BaZrO3 [R-3] | DFT (LDA) (remark: doubtful: it includes the strain energy of another functional's geometry) | formation energy from the elements: -3.5 eV/atom [measured: BaZrO3 (Pm-3m): formation enthalpy -1779.4 kJ/mol]
rubidium potassium scandium bromide RbK2ScBr6 [R3] | DFT-HSE06 | formation energy from the elements: -2.0 eV/atom
As2SSe2 [R-3m] | MACE-MPA-0+D3(BJ) (machine-learned potential) | formation energy from the elements: -0.2 eV/atom
BaCu4As2 [R-3m] | DFT-PBEsol | formation energy from the elements: -0.4 eV/atom
lithium tin antimonide LiSnSb [P3m1] | DFT-HSE06 (remark: doubtful: it includes the strain energy of another functional's geometry) | formation energy from the elements: -0.2 eV/atom
K2SnCl2I4 [C2/m] | DFT-PBEsol | formation energy from the elements: -1.2 eV/atom
intermetallic Nb3Pb [Cmcm] | PET-OMat-S (machine-learned potential) | formation energy from the elements: 0.2 eV/atom [measured: Nb3Pb (Pm-3n): formation enthalpy -41.6 kJ/mol, or -0.1078 eV/atom (high-temperature direct synthesis calorimetry)]
TiVS2Te2 [P-6m2] | SCAN (remark: doubtful: it includes the strain energy of another functional's geometry) | formation energy from the elements: -0.8 eV/atom
intermetallic AuSnBi [F-43m] | DFT-HSE06 | formation energy from the elements: 0.0 eV/atom
intermetallic RhCo3Al4 [P4/mmm] | DFT-PBEsol | formation energy from the elements: -0.7 eV/atom
cesium cadmium gallium selenide CsCd2GaSe4 [I-42m] | DFT (LDA) (remark: doubtful: it includes the strain energy of another functional's geometry) | formation energy from the elements: -0.6 eV/atom
cesium rubidium platinum hydride CsRbPtH2 [R3m] | TM | formation energy from the elements: -0.2 eV/atom
Sc3PdNi2 [P4/mmm] | vdW-DF | formation energy from the elements: -0.7 eV/atom
ZrSn3S6Te2 [P3m1] | r2SCAN+D3(BJ) | formation energy from the elements: -0.7 eV/atom
Sn3Ge2CPb2 [R3m] | rev-vdW-DF2 | formation energy from the elements: 0.5 eV/atom
W3TiC4 [Cmmm] | DFT-r2SCAN | formation energy from the elements: -0.2 eV/atom